Simulation summary

H4PbNCl3 in R3, at 4 GPa by HSE06 => calculated minimum direct band gap 3.395 eV
Ca₆S₅Se in C2/m by PBEsol => calculated minimum direct band gap 2.744 eV
GaBrI₂ in C2/m, at p = 3 GPa by r2SCAN => calculated minimum direct band gap 2.704 eV
ordered Cd₀.₂Hg₀.₄Zn₀.₄S in Imm2, cell parameters taken from CdHg₂Zn₂Se₅ by r²SCAN0 => calculated minimum direct band gap 1.957 eV
lithium thiogallate in I4̄2d by BEEF-vdW => calculated minimum direct band gap 2.997 eV; vs lab value: LiGaS2 (orthorhombic Pna21): band gap = 4.15 eV (single crystal, optical absorption)
beta-gallium(II) sulfide, initial symmetry P63/mmc by rev-vdW-DF2 => calculated minimum direct band gap 1.383 eV; vs lab value: smallest direct gap = 3.05 eV (hexagonal)
germanium disulfide in P3₁21, +1.5% (0001) biaxial strain, out-of-plane dimension fixed by HISS => calculated minimum direct band gap 3.655 eV, energy difference ΔE with respect to the unstrained lattice 2.187 meV atom⁻¹, average in-plane stress (tensile positive) 0.995 GPa
ordered GaP₀.₆As₀.₄ in Cm, at p = 3 GPa by HSE06 => calculated minimum direct band gap 2.508 eV; vs lab value: GaP0.6As0.4 (alloy, F-43m): smallest direct gap = 2.16 eV (polycrystal, 1e+17 carriers per cm³, 300 K, electroreflectance)